Formula, Space group, Case, Theory, Remark, Result, measured
Be4Se3S, Amm2, -, r²SCAN, -, "wavenumber of the lowest-lying optical phonon at the Brillouin zone centre (negative if imaginary) 46.79 cm^-1; average electronic part of the relative permittivity 5.211; n_avg (long-wavelength limit, mean over directions) 2.283", -
MoO3-II, -, -0.75% strain applied along the [001] axis, r2SCAN+rVV10, -, wavenumber of the lowest-lying optical phonon at the Brillouin zone centre (negative if imaginary) 100.5 cm^-1, -
Mg5SSe4, R3m, -, r2SCAN+D3(BJ)-ATM+SOC, -, conduction-band effective mass 0.23 mₑ, -
monoclinic GePdS4, #10, -, LDA, -, E_f -0.4 eV/atom, -
LaGaF6, Fm-3m, -, SevenNet-l3i5 (machine-learned potential), -, wavenumber of the lowest-lying optical phonon at the Brillouin zone centre (negative if imaginary) 21.23 cm^-1, -
GaB4N4Sb, Imm2, -, r²SCAN, -, atomic volume 9 Å^3/atom, -
tetragonal SbTiZr, #139, -, HSE06, -, "near-Fermi-level density of states (DOS, window half-width ≈ 0.4 eV) 0.619 states/eV per atom; maximum phonon frequency at Γ (simulation cell) 282.9 cm^-1", -
Sc4PSe3, Pm-3m, +1% biaxial strain in the (111) plane, WC, -, atomic volume 19 Å^3/atom, -
MgHg2ZnTe4, P3m1, +3.38% shear strain between [11-20] and [0001], HSE06, -, wavenumber of the lowest-lying optical phonon at the Brillouin zone centre (negative if imaginary) 21.02 cm^-1, -
trigonal Mo3S6Te2Ti, #156, -, PBEsol, doubtful: it includes the strain energy of another functional's geometry, E_f -0.8 eV/atom, -
monoclinic BiIn2S2Sb, #8, "under uniaxial strain of -3% in the [010] direction, other dimensions fixed", HSE06+D3(BJ), without LO-TO splitting, highest Γ-point phonon frequency 288 cm^-1, -
fluorite CaF2, -, -0.75% strain applied along the [111] axis, PBEsol, without LO-TO splitting, highest Γ-point phonon frequency 322 cm^-1, "unstrained CaF2 (fluorite, Fm-3m): highest zone-centre phonon 320 cm⁻¹ (Raman spectroscopy)"
rhombohedral ordered Sr0.5Ca0.5S, #166, -, PBEsol, -, static dielectric constant κ 12, -
rhombohedral PdSr2Zn, #160, -, PBEsol, -, bulk modulus B 26 GPa, -
hexagonal CaGeIn, #194, -, HSE06, -, E_f -0.3 eV/atom, -
scheelite-type LuVO4, I41/a, +4.5% shear strain between [100] and [001], r²SCAN, -, energy difference ΔE with respect to the unstrained lattice 4.442 meV atom⁻¹; shear stress component 2.782 GPa, -
rhombohedral ordered CdS0.4Se0.6, #160, -, PBEsol, without LO-TO splitting, highest Γ-point phonon frequency 287 cm^-1, -
TiCoGe, P-62m, "-3.6% uniaxial strain along [11-20], other dimensions held", optB88-vdW, -, magnetization M 0.0 μB per atom, -
tetragonal ordered Ga0.25Al0.75Sb, #115, -, PET-OMAD-S (machine-learned potential), -, atomic volume 29 Å^3/atom, -
WCoPt, Imm2, -, PBEsol, -, "near-Fermi-level density of states (DOS, window half-width ≈ 0.2 eV) 0.782 states/eV per atom; average Fermi velocity 3.983 10⁵ m/s; Hill shear modulus 136.3 GPa; VRH Young's modulus 356.6 GPa; VRH Poisson's ratio 0.308; polycrystalline longitudinal elastic wave velocity vl 5.227 km s⁻¹", -
monoclinic ordered Mg0.2Zn0.8Se0.6Te0.4, #8, +1% isotropic strain within the (001) plane, r²SCAN, -, maximum first-shell bond length around zinc 2.666 angstrom; strain along the (001) plane normal -0.984 %, -
tetragonal ordered Sc0.75In0.25N, #139, at 1.5 gigapascals, HSE06, -, theoretical band gap Eg 1.6 eV, -
tetragonal CdCu2SnTe4, #121, +0.8% strain applied along the [001] axis, r²SCAN, -, wavenumber of the lowest-lying optical phonon at the Brillouin zone centre (negative if imaginary) 44.37 cm^-1, -
tetragonal Ge2HfNi2, #139, -, MACE-MPA-0 (machine-learned potential), -, bulk modulus B 160 GPa, -
cubic Al7Ti, #225, -, EAM (force field), without LO-TO splitting, highest Γ-point phonon frequency 304 cm^-1, -
orthorhombic ordered MoSi0.5Ge0.5, #65, -, PBEsol, -, atomic volume 15 Å^3/atom, -
hexagonal C2InV4Zn, #187, -, MACE-MPA-0 (machine-learned potential), -, wavenumber of the lowest-lying optical phonon at the Brillouin zone centre (negative if imaginary) 69.71 cm^-1, -
orthorhombic O6V2Zn, #38, at 2 gigapascals, r2SCAN+D3(BJ), without LO-TO splitting, highest Γ-point phonon frequency 1079 cm^-1, "O6V2Zn (C2/m) at ambient pressure: highest zone-centre phonon 914 cm⁻¹ (powder, Raman)"
monoclinic La2MgO6Ti, #12, +1.2% strain applied along the [001] axis, HISS, -, theoretical lowest direct band-gap energy E_dir 5.721 eV, -
orthorhombic AsGaInN, #31, -3% isotropic strain within the (001) plane, PET-OMat-S (machine-learned potential), -, atomic volume 19 Å^3/atom, -
trigonal ordered FrMg0.5Zn0.5I3, #164, -, r2SCAN+SOC, -, theoretical band gap Eg 2.5 eV, -
rhombohedral ordered KBa0.5Sr0.5I3, #146, -0.5% isotropic strain within the (0001) plane, PBEsol, -, atomic volume 48 Å^3/atom, -